alpha-CrF4 in P42/mnm by r2SCAN+U+rVV10 -> volume 11.9 Å³ per atom [measured: CrF4 (C2/c): volume = 12.42 Å³/atom (diffraction)]
Ca2MgMoO6 in R3 by r2SCANh -> net moment 0.00 μB per atom
tetragonal AuCsBr3 perovskite by r2SCAN meta-GGA -> energy of formation -1.04 eV per atom
Zn2CuTi in Fm-3m by r2SCAN meta-GGA -> net moment 0.00 μB per atom
KTl5S3 in R3 by r2SCAN+rVV10 -> energy of formation -0.55 eV per atom
LaAsSe in Pnma by DFT (PBE) -> net moment 0.00 μB per atom
GaCeI in P-3m1 by r2SCAN+rVV10 -> largest atomic moment 1.06 μB, magnetisation 0.00 T, lead of parallel spins over the best other order -7 meV per magnetic atom
HoLiP2S6 in P-31c by r2SCAN+rVV10 -> volume 21.9 Å³ per atom